First-principles data

PET-OMat-S (machine-learned potential) run on Ce₄AuCdCu₂ (Pmmm, #47) finished: cell volume per atom = 22.5 A^3/atom
MACE-MPA-0 (machine-learned potential) run on TiPt₂NiSi₄ (Pm, #6) finished: isotropic shear modulus μ (Hill approximation) = 54.96 GPa, VRH-averaged elastic modulus E = 147.1 GPa
HSEsol run on sinoite (Si₂N₂O), external pressure of 8 GPa finished: calculated band gap = 6.96 eV
MACE-MPA-0 (machine-learned potential) run on Mg (Fm3̄m, #225) finished: cell volume per atom = 22.9 A^3/atom [measured: Mg (P63/mmc): volume 23.24 Å³/atom (diffraction)]
LAK run on alpha-NbPd₃ finished: density of electronic states g(E) within roughly 0.2 eV on either side of the Fermi level = 0.500 states/eV per atom, average electron speed at the Fermi level = 4.453 10⁵ m/s
DFT-PBEsol run on ordered Ga₀.₅Al₀.₅P (P3m1, #156) finished: cell volume per atom = 20.3 A^3/atom
DFT-PBEsol run on K₂NaCl₃ (P3̄m1, #164), (0001)-plane biaxial strain: -1.5% finished: E_strained − E_unstrained = 1.456 meV per atom, mean in-plane stress (negative in compression) = -0.480 GPa
optB86b-vdW run on rhombohedral Bi finished: cell volume per atom = 35.4 A^3/atom [measured: volume 35.38 Å³/atom (diffraction)]